DFT results

MnS (space group P6<sub>3</sub>/mmc, No. 194), pressurized to 7.5 GPa by PET-OMat-S (machine-learned potential) => cell volume per atom 13.5 Å^3/atom; vs experiment: MnS (F-43m) at ambient pressure: volume = 21.95 Å³/atom (diffraction)
ordered Hf<sub>0.5</sub>Zr<sub>0.5</sub>N (space group P4/mmm, No. 123), ε_[100] = -1%, uniaxial by LAK => density of states within about 0.2 eV of the Fermi energy 0.311 states/eV per atom, ⟨v<sub>F</sub>⟩ 10.09 10⁵ m/s, energy difference ΔE with respect to the unstrained lattice 1.438 meV atom⁻¹, stress along the uniaxial loading direction (positive for tension) -3.431 GPa
ordered Sn<sub>0.25</sub>Ge<sub>0.75</sub>O<sub>2</sub> (space group C2/m, No. 12), under uniaxial strain of +1% in the [001] direction, other dimensions fixed by DFT-LDA => average nearest-neighbor distance ⟨d<sub>NN</sub>⟩ 1.898 Å, minimum distance from Sn to its nearest neighbors 2.014 Å, longest Sn bond length in the first coordination shell 2.035 Å
CoZrSi<sub>2</sub> (space group Pmn2<sub>1</sub>, No. 31) by PET-OMat-S (machine-learned potential) => arithmetic mean of the Voigt and Reuss shear moduli 67.82 GPa, isotropic Young's modulus in the Voigt–Reuss–Hill (VRH) scheme 177.8 GPa, Poisson's ratio (Voigt–Reuss–Hill average) 0.311, longitudinal sound speed in the polycrystalline material 6.415 km/s, transverse elastic wave velocity in the polycrystal 3.362 km/s, Debye temperature (elastic) 461.5 K
ordered Cd<sub>0.75</sub>Zn<sub>0.25</sub>S (space group P-43m, No. 215), pressurized to 4.5 GPa by r²SCAN => cell volume per atom 22.3 Å^3/atom
ordered Sc<sub>0.5</sub>Al<sub>0.5</sub>N (space group Cm, No. 8), (010)-plane biaxial strain: -1.5%, cell clamped out of plane by GGA-PBEsol => directional harmonic mean hole mass ⟨1/m<sub>h</sub>*⟩⁻¹ 2.708 m0
TiPbLiH<sub>6</sub> (space group F-43m, No. 216), (001)-plane biaxial strain: +2%, cell clamped out of plane by GGA-PBE => net magnetic moment μ 0.06 μB/atom
Ca2HfMnBi4 (space group P-4m2) by SevenNet-0 (machine-learned potential) => heat of formation -0.34 eV/atom
Ge2SSe, sheet, +2.4% biaxial strain in its plane by revTPSS => ionization energy 5.08 eV
ordered Sn<sub>0.1</sub>Si<sub>0.4</sub>Ge<sub>0.5</sub> (space group I-4m2, No. 119) by GGA-PBEsol => heat of formation 0.05 eV/atom
Ti<sub>2</sub>SrBaO<sub>6</sub> (space group P4/mmm, No. 123) by LAK (remark: doubtful: it includes the strain energy of another functional's geometry) => heat of formation -3.48 eV/atom
defect chalcopyrite In<sub>2</sub>CdTe<sub>4</sub> by HSE => calculated band gap E<sub>g</sub> 1.56 eV; vs experiment: band gap = 1.15 eV (indirect)